Formula	Space group	Case	Functional	Result	observed
SiO2	C2	-2.4% biaxial strain in the (010) plane	HISS	volume 14.9 Å³ per atom	unstrained SiO2 (P3121): volume 12.58 Å³/atom (diffraction)
Zr2Cu2GeSiSb2	P-4m2	-	PET-MAD-S 1.6 (machine-learned potential)	ΔE_f -0.46 eV atom⁻¹	-
AlIrTa	I4mm	-	r²SCAN+D3(BJ)	ΔE_f -0.69 eV atom⁻¹	-
Ti2CN	Pnnm	-	r²SCAN+SOC	density of states within about 0.2 eV of the Fermi energy 0.393 states/eV per atom	-
SnZn2AuNa	I4mm	-	SevenNet-l3i5 (machine-learned potential)	ΔE_f -0.20 eV atom⁻¹	-
Zn2CdBe3Se6	P3m1	-	DFT-PBEsol	ΔE_f -0.64 eV atom⁻¹	-
ordered GaAs0.5Sb0.5	Cm	-1.5% uniaxial strain along [100]	DFT-r2SCAN	unit-cell edge length a 13.61 angstrom; unit-cell edge length b 4.183 angstrom; c-axis lattice parameter 7.255 angstrom; crystal density 5.487 g/cm3; ⟨d_NN⟩ 2.497 angstrom; min. Sb–1NN distance 2.615 angstrom	-
Te	P3121	+3% shear strain between [0001] and [1-100]	DFT-r2SCAN	wavenumber of the lowest-lying optical phonon at the Brillouin zone centre (negative if imaginary) 80.47 cm⁻¹	-